Calculations on SrZnAsP (space group Imm2) with hybrid DFT (HSE06) yield a calculated energy band gap of 0.39 eV.
With hybrid DFT (HSE06), we obtain for KSm(CO3)2 (space group R-3) (remark: 4f levels left out) a calculated energy band gap of 6.26 eV.
Calculations on Cs3RhClF5 (space group Cm) with hybrid DFT (HSE06) yield a calculated energy band gap of 4.24 eV.
With hybrid DFT (HSE06), we obtain for Rb2PtI4 (space group P4/mmm) a calculated energy band gap of 2.30 eV.
With hybrid DFT (HSE06), we obtain for Sr2ScAsS2 (space group I4/mmm) a calculated energy band gap of 0.73 eV.
With an optimally tuned hybrid with spin-orbit coupling, we obtain for Ba2MgMoO6 (space group Fm-3m) a calculated energy band gap of 3.99 eV. As measured, it has a band gap of 2.7 eV (powder, diffuse reflectance).
Calculations on the lithium barium gold antimonide LiBaAuSb2 (space group P4/nmm) with DFT (r2SCAN) yield a calculated energy band gap of 0.00 eV.
With hybrid DFT (HSE06), we obtain for the lead titanium oxide Pb3TiO6 (space group Pm) a calculated energy band gap of 2.18 eV.